compound; space group; system; observed; theory; remark; result
Co2PtPd; Pmmm; on the lattice of Co2PtCu; -; GGA-PBEsol; -; calculated electronic band gap 0.00 eV
MgAl2O4; Cmcm; -; -; GGA-PBEsol; doubtful; hole eff. mass (directional harmonic avg.) 1.150 m_0
Pd3Cu2In2; R-3m; +1% biaxial strain in the (0001) plane; -; r2SCAN+SOC; -; density of electronic states g(E) within roughly 0.2 eV on either side of the Fermi level 0.346 states/eV per atom
NaCuNiSe2; Cm, #8; -; -; SevenNet-0 (machine-learned potential); -; Debye temperature derived from elastic moduli 209.9 K
Ta4Mo2C3; P3m1; -; -; r2SCAN+rVV10; -; calculated electronic band gap 0.00 eV
MnPt6In; P4/mmm; +3.6% shear strain between [110] and [001]; -; r²SCAN; -; "mean nearest-neighbour distance 2.748 Å; smallest first-neighbour distance of platinum 2.728 Å; distance from platinum to the furthest atom in its first coordination sphere 2.900 Å"
MgCuZn4O6; P3, #143; -; -; HSE; doubtful: it includes the strain energy of another functional's geometry; ΔE_f -1.56 eV/atom
Ba2ZnSeO6; Fm-3m, #225; -; -; LDA; -; "longitudinal sound velocity v_l (polycrystalline) 6.003 km s⁻¹; polycrystalline transverse sound velocity 3.420 km s⁻¹; Debye temperature derived from elastic moduli 488.1 K"
Pb4MgSe4Te; R3m; -; -; HSE; -; calculated electronic band gap 0.73 eV
BiN2F5; Immm, #71; -; -; HSE06+D3; -; "ρ_calc 3.747 g/cm^3; mean nearest-neighbour distance 1.765 Å; a-axis length 4.272 Å; ⟨d_NN⟩ (Bi site, 6-fold coordination) 2.016 Å"
MgIr2N6; Cmmm, #65; -; -; MACE-MPA-0 (machine-learned potential); without LO-TO splitting; ω_max(Γ) 767 cm^-1
CSe2; Pnma; at 2 GPa; -; GLLB-SC; -; calculated E_g^dir 2.914 eV
CoPt5Cu4; P4/mmm, #123; -; -; LDA; -; "density of electronic states g(E) within roughly 0.2 eV on either side of the Fermi level 0.929 states/eV per atom; spin polarization near the Fermi level -18.80 %; largest on-site spin moment 1.892 μ_B"
Ru4RhNi; P3m1; at 5 GPa; -; HSE; -; calculated electronic band gap 0.00 eV
delafossite CuInO2; R-3m, #166; -0.5% uniaxial strain along [1-100]; -; SevenNet-l3i5+D3(BJ) (machine-learned potential); -; "strain energy 0.123 meV atom⁻¹; uniaxial stress (+ tensile, − compressive) -0.565 GPa"
CaCu4As2; R-3m; +3.6% shear strain between [11-20] and [1-100]; -; GGA-PBEsol; -; "density of electronic states g(E) within roughly 0.2 eV on either side of the Fermi level 0.216 states/eV per atom; strain energy 3.236 meV atom⁻¹; σ_shear 1.845 GPa"
Hg3Zn2Te5; Cm; -; -; r²SCAN; doubtful: the gap is so narrow that the bands may be inverted; effective mass of electrons 0.03 m_0
Pd7Ni3; C2/m, #12; -; -; GGA-PBEsol; -; volume 13.4 Å³ per atom
PbHgSnS3; P3m1, #156; -; -; PET-OMAD-S (machine-learned potential); -; volume 23.0 Å³ per atom
La2Au6Al; P-3m1; +0.8% uniaxial strain along [0001]; -; HSE; -; volume 21.8 Å³ per atom
CrNb3C2N2; P3m1, #156; -; -; MACE-MPA-0 (machine-learned potential); -; incompressibility 292 GPa
MgPbZn4Te6; P3m1, #156; -; -; evGW@r2SCAN; -; calculated E_g^dir 2.108 eV
V2Pd; Cmcm, #63; -; -; BEEF-vdW; -; ΔE_f -0.08 eV/atom
Na6CrS4; P63mc; no spin; -; HSE; -; calculated E_g^dir 1.535 eV
Nb2ZrSeTe5; P3m1, #156; -; -; rev-vdW-DF2; -; density of electronic states g(E) within roughly 0.2 eV on either side of the Fermi level 0.681 states/eV per atom
CrPt2; Immm, #71; on the lattice of NbPt2; -; SOGGA; -; "density of electronic states g(E) within roughly 0.2 eV on either side of the Fermi level 1.343 states/eV per atom; ⟨v_F⟩ 3.077 10⁵ m/s; spin polarization near the Fermi level 47.84 %; largest on-site spin moment 2.043 μ_B"
rhombohedral perovskite LaCuO3; -; -1% uniaxial strain along [0001]; -; HSE; -; density of electronic states g(E) within roughly 0.2 eV on either side of the Fermi level 0.160 states/eV per atom
NaTiS2; P-3m1; at 5 GPa; NaTiS2 (R-3m) at ambient pressure: volume = 17.87 Å³/atom (diffraction); SCAN+rVV10; -; volume 16.8 Å³ per atom
C32H34N2O2S2; P-1; -; -; r2SCAN+rVV10; doubtful; effective mass of electrons 2.66 m_0
tetragonal Pb3O4; -; -; band gap = 2.1 eV (diffuse reflectance spectroscopy); r²SCAN; -; calculated electronic band gap 1.49 eV
VFe2Pd6; Fmmm, #69; -3% uniaxial strain along [001]; -; BEEF-vdW; doubtful; "density of electronic states g(E) within roughly 0.2 eV on either side of the Fermi level 0.788 states/eV per atom; spin polarization near the Fermi level -49.18 %; largest on-site spin moment 2.858 μ_B"
Sr2SnI6; R-3m; -; -; r2SCAN+rVV10; -; "a-axis length 4.665 Å; c 63.02 Å; ρ_calc 4.427 g/cm^3; mean nearest-neighbour distance 3.253 Å"